Q: What does MS2 give for LaTaO4 [P-4m2]?
A: The CBM effective mass is 0.83 mₑ.

Q: What does HSE06 give for tetragonal Ag2CaNI [#123]?
A: The theoretical electronic band gap is 1.1 eV.

Q: What does PBEsol give for Ti2NbVN4 [R3m] (-1.5% biaxial strain in the (10-10) plane)?
A: The theoretical electronic band gap is 0.0 eV.

Q: What does PET-MAD-S 1.6 (machine-learned potential) give for trigonal Ga2AlP2As [#156] (remark: without LO-TO splitting)?
A: The top zone-centre optical mode is 419 1/cm.

Task: estimate the rev-vdW-DF2 result for trigonal GePbC2 [#156].
Answer: theoretical electronic band gap 0.0 eV

Task: estimate the SCAN result for tetragonal PbCaZr2O6 [#123].
Answer: average volume per atom 14 Å³/atom

Q: What does PBEsol give for ZrCuAl2 [P4/nmm]?
A: The average volume per atom is 16 Å³/atom.

Task: estimate the PW91 result for tetragonal BaGe2P2 [#139].
Answer: average volume per atom 24 Å³/atom
Experiment gives BaGe2P2 (P42mc) a volume of 24.66 Å³/atom (diffraction).

Q: What does PBE give for rhombohedral Os2MgZn4Ga [#166]?
A: The ΔHf is 0.2 eV per atom.

Q: What does PBEsol give for hexagonal titanium aluminide [#187]?
A: The average volume per atom is 16 Å³/atom.

Q: What does PBE give for monoclinic Fe2GaSb [#4] (-2.4% (001) biaxial strain)?
A: The magnetic moment is 0.6 μ_B/atom.

Task: estimate the GFN1-xTB (tight binding) result for CuPt-ordered Ga0.5Al0.5As (-4.5% [0001] uniaxial strain).
Answer: lowest zone-center optical phonon frequency (negative if imaginary) 36.33 1/cm

Q: What does r2SCAN give for B2 FeCo?
A: The average DOS within approximately ±0.2 eV of the Fermi level is 0.363 states/eV per atom, the Fermi velocity averaged over the Fermi surface is 5.714 10⁵ m/s, the spin polarisation of the electronic states near the Fermi level is -23.81 % and the maximum local spin moment is 3.045 μB.
In the lab, it shows an ordered moment of 2.8 μB (for Fe, ordered alloy, approximate, neutron diffraction and magnetization).

Task: estimate the HSE06@PBE result for Mg2GeO4 [P-3m1] (+1% biaxial strain in the (0001) plane).
Answer: theoretical electronic band gap 5.1 eV
Measurements on Mg2GeO4 (spinel, Fd-3m) find an optical gap of 5.1 eV (film, spectroscopic ellipsometry).

Q: What does LDA give for tetragonal In3AsSb2 [#139]?
A: The theoretical electronic band gap is 0.0 eV.

Task: estimate the vdW-DF-cx result for rhombohedral ordered CoGe0.125Si0.875 [#146].
Answer: theoretical electronic band gap 0.0 eV